HSE06 gives neutral interstitial O (Oᵢ) in Mg₂Rh (Cmcm, orthorhombic) (supercell of 36 atoms) a density of states within about 0.4 eV of the Fermi level of 0.233 states/eV per atom.
MACE-MPA-0 (machine-learned potential) gives an Al-on-Ni substitution (Al_Ni) (site 3 of 3) in VPd₄Ni₃Ge₄ (P-4m2, tetragonal) (sublattice concentration 1/12) a substitution energy of 0.28 eV.
PBEsol predicts that Ti₂TaCo₃ (P4/mmm, tetragonal) has an elastic constant C33 of 332.9 GPa, an elastic constant C44 of 70.93 GPa, a Poisson's ratio (Hill average) of 0.366, a longitudinal speed of sound in a polycrystal of 5.559 km/s, a transverse speed of sound in a polycrystal of 2.556 km/s and an elastic Debye temperature of 365.5 K.
PBEsol+D3(BJ) predicts that a neutral Be vacancy (V_Be) in beryllium oxide (BeO) (Pm-3n, cubic) (48-atom supercell, O-rich conditions) (remark: doubtful: it includes the strain energy of another functional's geometry) has a defect formation energy of 2.79 eV.
PBEsol gives a slab model of the (11-20) surface of MnFe₂Co (~7 Å thick, outermost Mn replaced by Pd) (remark: doubtful) a net moment of 1.04 μB per atom.
r²SCAN+D3(BJ) gives a Ru-on-Cu substitution (Ru_Cu) in chalcopyrite copper aluminum diselenide (sublattice concentration 1/8) a net spin moment of the cell of 3 μB and a largest spin moment on one atom of 2.025 μB.
HSE06 gives double perovskite Sr₂InReO₆ a net moment of 0.20 μB per atom.
r2SCAN predicts that a Ge-on-Bi substitution (Ge_Bi) (site 3 of 4) in bismuth monobromide (BiBr) (P-1, triclinic) (sublattice concentration 1/16) has a net spin moment of the cell of 1 μB and a largest spin moment on one atom of 0.314 μB.
PBEsol gives a Sn-on-Ga substitution (Sn_Ga) (site 2 of 3) in Ag₃Ga₂AlSe₆ (I-4, tetragonal) (sublattice concentration 1/4) a substitution energy of 1.21 eV.
PBEsol gives a BaCaNi₄Ge₂(11-20) slab (P-6m2, hexagonal) (film thickness 10.2 Å) (remark: doubtful) a density of states within about 0.2 eV of the Fermi level of 0.671 states/eV per atom.
PBEsol gives LiFeCl4 (I-4) (remark: doubtful: two programs disagree under PBEsol) a Poisson's ratio (Hill average) of 0.260, a transverse speed of sound in a polycrystal of 1.190 km/s and an elastic Debye temperature of 132.4 K.
PBEsol gives a Cl-on-Te substitution (Cl_Te) (site 2 of 5) in Pb₈Sn₂Se₅Te₅ (P1, triclinic) (sublattice concentration 1/10) a substitution energy of -0.60 eV.
HSE06 gives BaIn₂O₄ (P2₁/m, monoclinic) an onset of strong absorption (10 per μm) of 4.830 eV, a reflectance at 589 nm of 9.431 %, a refractive index at 589 nm of 1.886, an extinction coefficient at 589 nm of 0.000, a refractive index at 193 nm of 2.226 and an extinction coefficient at 193 nm of 0.469.
HISS predicts that an ultrathin sheet of SnPtS₂Se₂ (Cm, monoclinic) (number of layers: 2) has a theoretical smallest direct gap of 2.030 eV.
LDA gives a sheet of Sn2S3Te (Pmc21) (1 layer) (remark: doubtful) a work function of 5.87 eV.
LDA predicts that PtSSe (R-3m, rhombohedral) has a theoretical band gap of 0.25 eV.
PBEsol+D3 gives Sr₂Ca₂Mg₂P₂BiSb (Cm, monoclinic) a mean electron mass of 0.28 electron masses.
HSE06 gives Ce substituting for Sr in SrCu2O3 (Cmmm) (1 in 6) a density of states within about 0.4 eV of the Fermi level of 0.271 states/eV per atom.
TPSS gives an In-on-Zn substitution (In_Zn) (site 4 of 6) in Zn₃S₂Se (Pm, monoclinic) (sublattice concentration 1/12) a theoretical widest gap near the Fermi level of 1.340 eV and a theoretical gap between filled and empty levels of 0.000 eV.
HSE06 gives a ZnSn₂Bi(11-20) slab (R3m, rhombohedral) (film thickness 6.5 Å) a theoretical band gap of 0.00 eV.
r²SCAN+rVV10+SOC predicts that the (100) surface of BaCrO4 (Pnma) (9.0 Å film) has a theoretical smallest direct gap of 2.942 eV. In the lab, bulk BaCrO4 (Pnma) shows a band gap of 2.63 eV (powder, UV-visible diffuse reflectance).
r²SCAN+SOC predicts that Ga2Al3As3Sb2 (Imm2) has a mean electron mass of 0.13 electron masses.
PBEsol gives Ti2TaNb3 (P-1) a lowest optical phonon at the zone centre (negative if imaginary) of 81.27 cm⁻¹.
SOGGA predicts that the neutral Pd self-interstitial (Pdᵢ) in PdIn (P6/mmm, hexagonal) (supercell of 36 atoms) has a density of states within about 0.4 eV of the Fermi level of 0.393 states/eV per atom.